Measurements on PrPt (Cmcm) find a formation enthalpy of -206.9 kJ/mol (298 K, high temperature calorimetry).
Q: What does rev-vdW-DF2 give for PrPt (Pnma)?
A: The formation energy is -1.14 eV/atom.

Experiment gives BeCl2 (Ibam) a formation enthalpy of -117.1 kcal/mol (α', direct combustion of elements).
Task: estimate the revPBE+D3 result for α-beryllium chloride.
Answer: formation energy -1.44 eV/atom

Q: What does optB86b-vdW give for Pr₂Te₄O₁₁ (C2/c, no. 15)?
A: The formation energy is -1.94 eV/atom.

Task: estimate the r²SCAN result for SnP₂S₆ (R3, no. 146).
Answer: formation energy -0.36 eV/atom

Task: estimate the optB86b-vdW result for Pd₂ZrIn (Fm3̄m, no. 225).
Answer: formation energy -0.72 eV/atom

Task: estimate the OFR2 result for Ta₂AlC MAX phase (P6₃/mmc, no. 194).
Answer: formation energy -0.57 eV/atom

When CuAl2 (I4/mcm) is measured, the formation enthalpy is -9.75 kcal/mol, or -0.141 eV/atom (298 K).
Task: estimate the vdW-DF3-opt2 result for θ-copper dialuminide.
Answer: formation energy -0.17 eV/atom

Experimentally, MoN (phase not stated) has a formation enthalpy of -70 kJ/mol.
Task: estimate the r2SCAN+D3 result for delta-molybdenum mononitride (P6₃mc, no. 186).
Answer: formation energy -0.57 eV/atom

Measurements on Cr2N (P-31m) find a formation enthalpy of -114 kJ/mol, or -0.394 eV/atom (298 K).
Q: What does PET-OMat (a learned potential that was trained on PBE), at its own relaxed structure and not DFT's give for Cr2N (P-31m)?
A: The formation energy is -0.40 eV/atom.

As measured, Fe2B (I4/mcm) has a formation enthalpy of -17 kcal/mol (298 K).
Q: What does rev-vdW-DF2 give for tetragonal diiron boride (I4/mcm, no. 140)?
A: The formation energy is -0.32 eV/atom.

Q: What does HSE06, corrected for spin-orbit coupling give for CsBi4Te6 (C2/m)?
A: The formation energy is -0.34 eV/atom.

Experiment gives LuH2 (Fm-3m) a formation enthalpy of -208 kJ/mol.
Task: estimate the r²SCAN result for cubic lutetium dihydride.
Answer: formation energy -0.76 eV/atom

In experiments on NiI2 (R-3m), the formation enthalpy is -23 kcal/mol (CdCl2 type, 298 K).
Q: What does optB86b-vdW give for CdCl2-type NiI2 (R-3m)?
A: The formation energy is -0.12 eV/atom.

Task: estimate the optB88-vdW result for LiCa₃OsO₆ (R3̄c, no. 167).
Answer: formation energy -2.57 eV/atom

As measured, NaMgF3 (Pnma) has a formation enthalpy of -1702 kJ/mol (powder, 298 K, precipitation calorimetry).
Q: What does PBE0 give for sodium magnesium fluoride (NaMgF₃) (Pnma, no. 62)?
A: The formation energy is -3.38 eV/atom.

In experiments on NbN (hexagonal), the formation enthalpy is -55.9 kcal/mol (298 K).
Task: estimate the PET-OMATPES (a learned potential that was trained on r2SCAN), at its own relaxed structure and not DFT's result for rock salt niobium nitride.
Answer: formation energy -0.96 eV/atom

Task: estimate the rVV10 result for ilmenite NaBiO3 (R-3).
Answer: formation energy -1.28 eV/atom

As measured, Cr23C6 (Fm-3m) has a formation enthalpy of -327 kJ/mol (298 K).
Task: estimate the r²SCAN result for Cr₂₃C₆ (Fm3̄m, no. 225).
Answer: formation energy 0.09 eV/atom

In experiments on Cu2GeS3 (Cc), the formation enthalpy is -214 kJ/mol (by electromotive force measurements).
Q: What does LAK give for monoclinic copper germanium sulfide (Cc, no. 9)?
A: The formation energy is -0.45 eV/atom.

As measured, MgV2O6 (C2/m) has a formation enthalpy of -526.19 kcal/mol (298 K).
Q: What does HSEsol give for brannerite-type magnesium metavanadate (remark: it relaxed far from the starting structure)?
A: The formation energy is -2.58 eV/atom.

In experiments on Pd2Si (P-62m), the formation enthalpy is -240.2 kJ/mol.
Q: What does HSE06 give for palladium silicide (Pd₂Si) (P6̄2m, no. 189)?
A: The formation energy is -0.83 eV/atom.

In the lab, SiS2 (Ibam) shows a formation enthalpy of -250.6 kJ/mol (298 K).
Task: estimate the revPBE+D3 result for orthorhombic SiS2 (Ibam).
Answer: formation energy -0.66 eV/atom

Task: estimate the LAK result for Ba2NiWO6 (Fm-3m).
Answer: formation energy -2.69 eV/atom

In experiments on TiCl2 (P-3m1), the formation enthalpy is -513.8 kJ/mol, or -1.775 eV/atom (298 K).
Q: What does HSEsol give for CdI2-type TiCl2 (P-3m1)?
A: The formation energy is -1.83 eV/atom.